PET-OMat-S (machine-learned potential) gives a neutral missing sulfur atom (VS) (6-fold site) in monoclinic BaLaAgS₃ (P2₁/m, No. 11) (vs. pure elements, 24 atoms/cell) a defect formation energy of 3.3 eV.
DFT-PBEsol gives a neutral missing lutetium atom (VLu) in cubic Ra₂LuMoO₆ (Fm-3m, No. 225) (vs. pure elements, 40 atoms/cell) a defect formation energy of 5.1 eV.
DFT-r2SCAN predicts that the (110) tetragonal NbAu₂Ag surface (P4/mmm, No. 123) (6.1 Å thick film) has a computed energy band gap of 0.0 eV.
DFT-r2SCAN predicts that Sb substituting for Mg in Mg2C3 (Pnnm) (1 in 12) (remark: doubtful: the result may have an error that comes from the set-up or the analysis) has a ⟨d⟩ from the doped site to its 5 NNs of 2.602 Å.
DFT-HSE06 predicts that the (100) orthorhombic Rb₂MgHF₃ surface (Immm, No. 71) (4.0 Å thick film) has a computed energy band gap of 4.6 eV.
PET-OMat-S (machine-learned potential) predicts that S substituting for Se (6-fold site) in CsCuZrSe3 (Cmcm) (1 in 18) has a substitution energy E_sub of -0.3 eV.
DFT-r2SCAN gives gallium at the ruthenium position (GaRu) in tetragonal Ru₂Al₃ (I4/mmm, No. 139) (on 1 of 18 sublattice sites) a length of lattice vector a of 3.082 Å, a lattice parameter c of 14.33 Å, a ⟨d⟩ from the doped site to its 14 NNs of 2.825 Å and a relative change in mean atomic volume of 0.694 %.
PET-OMat-S (machine-learned potential) gives monoclinic Ag₂AlGaTe₄ (P2₁, No. 4) a B0 of 32 GPa.
TM gives a neutral Cl vacancy in SbTeCl (P3m1) (27-atom cell, from the pure elements) (remark: doubtful: it includes the strain energy of another functional's geometry) a defect formation energy of 2.0 eV.
DFT-HSE06 predicts that Ir substituting for Rh in ScHfRhCo (F-43m) (1 in 8) has a mean density of states in a window of roughly ±0.4 eV centred on EF of 0.310 states/eV per atom, a spin polarization P close to the Fermi level of 59.78 %, a net spin magnetization integrated over the cell of 8.439 μB and a maximum atom-resolved spin moment of 1.716 μB.
DFT-r2SCAN gives monoclinic Mg₇AgSi₄ (Cm, No. 8) (dopant pair: middle) a mean density of states in a window of roughly ±0.4 eV centred on EF of 0.265 states/eV per atom.
DFT-r2SCAN predicts that orthorhombic UNi₃Pt₂ (Imm2, No. 44) has a transverse sound velocity vt of the polycrystalline aggregate of 2.328 km s⁻¹ and a Debye temperature ΘD from the average sound velocity of 317.1 K.
DFT-HSE06 predicts that orthorhombic Li₂B₂S₅ (Cmcm, No. 63) has a length of lattice vector a of 15.91 Å, a unit cell dimension b of 6.553 Å and a lattice parameter c of 6.944 Å. As measured, it has a = 15.864, b = 6.433, c = 6.862 Å (diffraction, on the paper's own axes).
DFT-HSE06 gives V substituting for La in rhombohedral LaGaO3 (R-3c) (1 in 6) a computed energy separation between the highest filled and lowest empty states of 3.239 eV, a net spin magnetization integrated over the cell of 2 μB and a maximum atom-resolved spin moment of 1.619 μB.
HLE16 predicts that a freestanding sheet of monoclinic Pd₂GeO₆ (C2/m, No. 12) (3-layer slab) has an electron affinity χ of 8.7 eV.
DFT-HSE06 gives Ga7AlSiAs7 (P1) (far pair) (remark: doubtful: it includes the strain energy of another functional's geometry) a pair interaction energy (negative = attractive) of 0.091 eV.